crystal, symmetry, case, measured, method, result
O2 Sb1, "P4₂/mnm, no. 136", -, "Sb2O4 (cervantite, Pna21): formation enthalpy = -907.5 kJ/mol (298.15 K)", LAK, formation energy -1.35 eV/atom
Ni3 Ru2 Si8 Ta2, "R3m, no. 160", +0.5% biaxial strain in the (0001) plane, -, MACE-MPA-0 (machine-learned potential), volume 15.0 Å³/atom
Mo2 S4 Se1 Te1 W1, -, two-dimensional crystal, -, LAK, calculated band gap 1.85 eV
BaPbZr2O6, Pmm2, "+3% biaxial strain in the (001) plane, other dimensions held", -, LAK, "energy relative to the unstrained cell 25.53 meV/atom; mean in-plane stress, positive in tension 8.686 GPa"
Ga1 In3 Te4, -, "two-dimensional crystal, +3% biaxial strain in its plane", -, PBE, mean distance to the nearest neighbour 2.782 Å; height between the outermost atoms 5.424 Å; shortest distance from In to its first shell of neighbours 2.668 Å; longest distance from In to its first shell of neighbours 2.935 Å
Cd1 Se2 Sn1, "P6̄m2, no. 187", at 3 GPa, -, r²SCAN+rVV10, lattice constant a 4.021 Å; lattice constant c 17.12 Å; density 5.392 g/cm³; mean distance to the nearest neighbour 2.629 Å; shortest distance from Se to its first shell of neighbours 2.518 Å; longest distance from Se to its first shell of neighbours 2.752 Å
Nb1 Se2 Te2 W1, "P3m1, no. 156", +3.6% uniaxial strain along [1-100], -, rev-vdW-DF2, lattice constant a 3.576 Å; lattice constant c 13.33 Å; density 7.938 g/cm³; mean distance to the nearest neighbour 2.644 Å; shortest distance from Te to its first shell of neighbours 2.739 Å; longest distance from Te to its first shell of neighbours 2.820 Å
Mg2STe, P3m1, -2.4% biaxial strain in the (11-20) plane, -, PBE, "energy relative to the unstrained cell 6.157 meV/atom; mean in-plane stress, positive in tension -1.388 GPa"
Ge1 Si6 Sn1, "R3m, no. 160", -, -, revPBE, volume 22.9 Å³/atom
SnGe2Si, Cm, R3m order with 75% unlike pairs, -, LDA, volume 23.8 Å³/atom
Ni20B6Sn3, Fm-3m, -, a = 10.598 Å (diffraction), PBE, lattice constant a 10.67 Å
BiI, P63/mmc, -, -, PBE+D3(BJ), mean Fermi velocity 4.668 10⁵ m/s; energy relative to the C2/m structure 754.3 meV/atom
Al7 Ca3 Mn2, "R3̄m, no. 166", -, -, PBE, volume 19.7 Å³/atom
Ga1 Te1, -, "two-dimensional crystal, +3% uniaxial strain in its plane, at right angles to a shortest lattice vector", -, PBE, electron affinity 4.00 eV
Hf1 Se6 Sn1 Zr1, -, "two-dimensional crystal, +3% biaxial strain in its plane", -, PBEsol, ionization potential 5.99 eV
Mo1 Se8 W3, "Pmm2, no. 25", -, -, rev-vdW-DF2, hole mass (harmonic mean over directions) 0.918 m_e